compound, symmetry, system, theory, remark, ionization energy [eV], experiment
Ta2AsP, Imm2, "(010) surface, 3.4 Å film", DFT-PBEsol, -, 4.88, -
PbFCl-type BaFI (100), -, t_film = 4.6 Å, DFT-PBEsol, -, 6.42, -
zinc-blende GaP (110), F-43m, t_film = 5.8 Å, rSCAN, -, 5.70, ionisation energy = 6.01 eV ((110) face)
LaOI, P4/nmm, "nanosheet, 1 ML", optB86b-vdW, -, 6.67, -
ordered SnS0.5Se0.5, P21/m, "nanosheet, 2-layer", HSE06@PBE, -, 4.53, -
ordered Ga0.5Al0.5Te, P3m1, "nanosheet, 3-layer", PBE+D3(BJ), doubtful, 4.91, -
orthorhombic InS (001), -, t_film = 3.9 Å, hybrid DFT (HSE06), -, 5.93, -
ordered K0.8Na0.2Cl (11-20), R-3m, t_film = 6.6 Å, DFT-PBE, -, 5.71, -
BN, -, nanosheet, DFT-PBEsol, -, 5.89, -
ordered GeS0.5Te0.5 (010), Cm, t_film = 10.0 Å, DFT (LDA), -, 4.86, -
ordered YSc0.5Ga0.5N2 (11-20), R3m, t_film = 4.9 Å, DFT (r2SCAN), -, 3.45, -
hexagonal GaTe, P63/mmc, "nanosheet, 4-layer", DFT (LDA), -, 4.82, GaTe (C2/m): ionisation energy = 4.95 eV
ordered Mg0.25Cd0.25Zn0.5S (010), Cm, t_film = 9.8 Å, DFT (LDA), -, 6.41, -
BiSbTe3, -, sheet, SCAN, -, 5.32, -
cesium indium arsenide Cs6InAs3, P21/m, "(010) slab, t_film = 12.9 Å", DFT (r2SCAN), -, 1.77, -
chalcopyrite Ga2PAs, I-42d, "(110) surface, 17.7 Å film", DFT-PBEsol, -, 5.08, -
YTlBr4, Cmmm, "(010) surface, 15.7 Å film", DFT-PBE, -, 6.28, -
tin platinum selenide SnPtSe4, P21/m, "nanosheet, 1 ML", DFT (LDA), -, 5.71, -
Ge6SiC (11-20), P3m1, t_film = 9.5 Å, DFT-PBEsol, -, 4.49, -
α-cristobalite-like CO2 (100), -, t_film = 8.2 Å, DFT-PBE, -, 9.33, -
WSTe, R3m, "nanosheet, 1 ML", PBE+D3(BJ), doubtful, 4.34, -
ScAlO3, C2/m, "(001) surface, 19.2 Å film", DFT-PBEsol, -, 6.11, -
O3-type NaCrS2 (11-20), R-3m, t_film = 5.3 Å, DFT (r2SCAN), -, 4.10, -
ordered TlAl0.5In0.5Se2 (100), I-42m, t_film = 12.0 Å, DFT-PBEsol, -, 5.65, -
ZB GaAs (110), -, t_film = 8.2 Å, HSE06@PBE, -, 5.32, "ionisation energy = 5.5 eV (zinc blende, single crystal, (110) face, cleaved in UHV)"
MgCdCl4, C2/m, "sheet, 2 layers", optB86b-vdW, -, 8.01, -
zinc-blende InSb (110), -, t_film = 14.1 Å, hybrid DFT (HSE06), -, 4.89, "ionisation energy = 4.77 eV (single crystal, (110) face, 300 K, p-type, 5e14 cm-3, photoelectric emission)"
alpha-V2O5 (010), Pmmn, t_film = 17.5 Å, DFT-PBEsol, -, 6.66, -
Al4C2Si (11-20), R-3m, t_film = 7.1 Å, DFT (r2SCAN), -, 4.24, -
ordered PtSe0.25S1.75, P3m1, "nanosheet, 1 ML", DFT (LDA), doubtful, 6.51, -
potassium iodide KI, Pm-3m, "(110) slab, t_film = 6.1 Å", DFT-PBE, -, 5.11, KI (Fm-3m): ionisation energy = 7.19 eV (photoelectric threshold)
GeSiO4, P-421m, "(001) surface, 16.7 Å film", PBE+D3(BJ), -, 6.31, -